ThCr2Si2-type Co₂LaP₂, at 6 gigapascals | optB88-vdW | D(E) averaged from about 0.2 eV below to about 0.2 eV above E_F: 0.705 states/eV per atom | DOS spin polarization near E_F: 32.82 % | largest single-site spin moment (m_max): 0.488 Bohr magnetons; vs experiment: Co2LaP2 (I4/mmm): ordered moment 0.44 μB (for Co, by neutron diffraction, on a polycrystal)
W2CrSi2C5 (P3m1), on the lattice of W2HfSi2C5 | HSE06 | D(E) averaged from about 0.2 eV below to about 0.2 eV above E_F: 0.223 states/eV per atom | DOS spin polarization near E_F: 29.29 % | largest single-site spin moment (m_max): 2.465 Bohr magnetons
Au2Al (C2/m) | PBEsol+D3 | D(E) averaged from about 0.2 eV below to about 0.2 eV above E_F: 0.245 states/eV per atom
rhombohedral AlAs₃Ga₄N₂ (R3m) | LDA | D(E) averaged from about 0.2 eV below to about 0.2 eV above E_F: 0.096 states/eV per atom
orthorhombic CuPt₅ (Cmmm) | HISS+SOC | D(E) averaged from about 0.2 eV below to about 0.2 eV above E_F: 0.552 states/eV per atom
tetragonal Al₄CuRh₃ (P4/mmm) | MS1 | D(E) averaged from about 0.2 eV below to about 0.2 eV above E_F: 0.220 states/eV per atom
trigonal Ag₂BaIn₂Mg (P-3m1) | WC | D(E) averaged from about 0.2 eV below to about 0.2 eV above E_F: 0.517 states/eV per atom
AlCu (P6/mmm), +2.4% uniaxial strain along [1-100], other dimensions held | r²SCAN+D4 | D(E) averaged from about 0.2 eV below to about 0.2 eV above E_F: 0.288 states/eV per atom | uniaxial stress (+ tensile, − compressive): 4.708 GPa
monoclinic Bi₂In₂Sn (C2/m), (100) plane strained biaxially by +1% | PBEsol (remark: doubtful) | D(E) averaged from about 0.2 eV below to about 0.2 eV above E_F: 0.462 states/eV per atom | ΔE vs. the undeformed cell: 1.142 meV/atom
Mg2AuCu (Fm-3m) | r²SCAN | D(E) averaged from about 0.2 eV below to about 0.2 eV above E_F: 0.267 states/eV per atom | mean Fermi velocity ⟨v_F⟩: 12.56 10⁵ m/s | polarization-averaged intraband plasma energy: 8.395 eV | mean ρ_0 × λ over crystal directions: 9.139 10⁻¹⁶ Ω m²
Hf4FeNi (P4/mmm) | PBEsol | D(E) averaged from about 0.2 eV below to about 0.2 eV above E_F: 1.067 states/eV per atom | Voigt–Reuss–Hill shear modulus: 56.43 GPa | modulus of elasticity (Hill average): 150.0 GPa | elastic stiffness constant C11: 250.6 GPa | elastic stiffness constant C12: 89.80 GPa | elastic stiffness constant C13: 112.4 GPa
orthorhombic AlCuNiPt (Pmmm), with the lattice vectors of AgPtCuAl | LDA (VWN) | D(E) averaged from about 0.2 eV below to about 0.2 eV above E_F: 0.288 states/eV per atom | mean Fermi velocity ⟨v_F⟩: 4.215 10⁵ m/s | largest single-site spin moment (m_max): 0.000 Bohr magnetons
tetragonal Ag₃Zn (I4/mmm) | vdW-DF3-opt2 | D(E) averaged from about 0.2 eV below to about 0.2 eV above E_F: 0.275 states/eV per atom | mean Fermi velocity ⟨v_F⟩: 13.24 10⁵ m/s
Cu2Ga2S3Se (R3m) | r²SCAN+D3(BJ) | D(E) averaged from about 0.2 eV below to about 0.2 eV above E_F: 0.541 states/eV per atom
AgNi2Ga (P4/mmm) | LAK | D(E) averaged from about 0.2 eV below to about 0.2 eV above E_F: 0.328 states/eV per atom
cubic Rh₃Sn (Pm-3m) | LDA | D(E) averaged from about 0.2 eV below to about 0.2 eV above E_F: 1.085 states/eV per atom | mean Fermi velocity ⟨v_F⟩: 3.169 10⁵ m/s
cubic CuIrSc₂ (Fm-3m) | v2-sregTM | D(E) averaged from about 0.2 eV below to about 0.2 eV above E_F: 0.589 states/eV per atom | mean Fermi velocity ⟨v_F⟩: 4.880 10⁵ m/s
tetragonal CGe₃Pb₄ (P-4m2), biaxially strained by +3% in the (001) plane, cell otherwise fixed | rev-vdW-DF2 | D(E) averaged from about 0.2 eV below to about 0.2 eV above E_F: 0.296 states/eV per atom | ΔE vs. the undeformed cell: 14.05 meV/atom | mean in-plane stress σ_∥ (positive = tensile): 2.295 GPa
orthorhombic HfNTi₂ (Cmmm) | r²SCAN | D(E) averaged from about 0.2 eV below to about 0.2 eV above E_F: 0.418 states/eV per atom | mean Fermi velocity ⟨v_F⟩: 3.779 10⁵ m/s
rhombohedral AgBCu₂ (R3m), with the lattice vectors of Pd₂AgB | r²SCAN | D(E) averaged from about 0.2 eV below to about 0.2 eV above E_F: 0.339 states/eV per atom | mean Fermi velocity ⟨v_F⟩: 7.092 10⁵ m/s | polarization-averaged intraband plasma energy: 6.544 eV | in-plane Drude plasma frequency: 6.591 eV | c-axis Drude plasma frequency: 6.447 eV | mean ρ_0 × λ over crystal directions: 10.32 10⁻¹⁶ Ω m²
Ti3C2N (P-3m1) | optB86b-vdW | D(E) averaged from about 0.2 eV below to about 0.2 eV above E_F: 0.243 states/eV per atom
monoclinic In₈PbSn (C2/m), (010) plane strained biaxially by -1.6% | r²SCAN | D(E) averaged from about 0.2 eV below to about 0.2 eV above E_F: 0.417 states/eV per atom
Mo5Cu (P4/mmm) | HSE06 | D(E) averaged from about 0.2 eV below to about 0.2 eV above E_F: 0.580 states/eV per atom
tetragonal Ge₃PtSr (I4mm), at 5 gigapascals | N12 | D(E) averaged from about 0.2 eV below to about 0.2 eV above E_F: 0.305 states/eV per atom